Q: What does GW (G0W0 from PBE) give for Sn2Ge2SSe3 (space group Pm, No. 6)?
A: The calculated E_gap is 0.77 eV.

Task: estimate the DFT (r2SCAN) result for CoAl7 (space group P2/m) (+3% biaxial strain in the (001) plane).
Answer: calculated E_gap 0.00 eV

Task: estimate the DFT (r2SCAN) result for LiZnPS4 (space group I-4, No. 82).
Answer: calculated E_gap 3.00 eV
When it is measured, the band gap is 3.38 eV (powder, optical gap).

Q: What does GW (G0W0 from PBE) give for NaNbSe2 (space group P63/mmc, No. 194)?
A: The calculated E_gap is 0.84 eV.

Task: estimate the B3PW91 result for Ti2O3 (space group R-3m) (remark: doubtful: the step to a band edge, which was taken from another method's bands, may not hold here).
Answer: calculated E_gap 2.44 eV
As measured, Ti2O3 (α, R-3c) has a band gap of 0.1 eV (approximate value).

Task: estimate the hybrid DFT (HSE06) result for Au2BiSbS4 (space group Cc, No. 9).
Answer: calculated E_gap 2.00 eV

Q: What does DFT-PBE give for CdZn3O2Te2 (space group P-4m2, No. 115)?
A: The calculated E_gap is 0.00 eV.

Task: estimate the AM05 result for Sr2CaTi2O7 (space group I4mm, No. 107).
Answer: calculated E_gap 1.83 eV

Q: What does HSE06@PBE give for AlSb (space group F-43m) (+1.2% biaxial strain in the (111) plane)?
A: The calculated E_gap is 1.59 eV.
Experimentally, unstrained AlSb (F-43m) has a band gap of 1.6 eV.

Task: estimate the DFT-PBEsol result for PbSi2C3 (space group Imm2, No. 44) (+2.4% uniaxial strain parallel to [010]).
Answer: calculated E_gap 0.33 eV

Task: estimate the DFT-PBEsol result for Al2PAs (space group P3m1) (+1.5% biaxial strain in the (0001) plane, other dimensions held).
Answer: calculated E_gap 1.30 eV

Task: estimate the HSEsol result for Pb2ZrTiO6 (space group Imm2, No. 44) (+1.5% [010]/[001] shear strain).
Answer: calculated E_gap 3.89 eV

Task: estimate the vdW-DF-cx result for ZnS (space group P63/mmc, No. 194).
Answer: calculated E_gap 0.56 eV
In the lab, ZnS (β, F-43m) shows a band gap of 3.6 eV (0 K).

Q: What does HSE06@PBE give for Mg2Si (space group Fm-3m)?
A: The calculated E_gap is 0.61 eV.
When it is measured, the band gap is 0.77 eV (antifluorite, 0 K).

Q: What does revPBE give for CaAl2ZrO6 (space group P4/mmm) (on the lattice of PbAl2ZrO6)?
A: The calculated E_gap is 1.80 eV.

Q: What does DFT (r2SCAN) give for TaNbSe5 (space group Pmm2, No. 25)?
A: The calculated E_gap is 0.78 eV.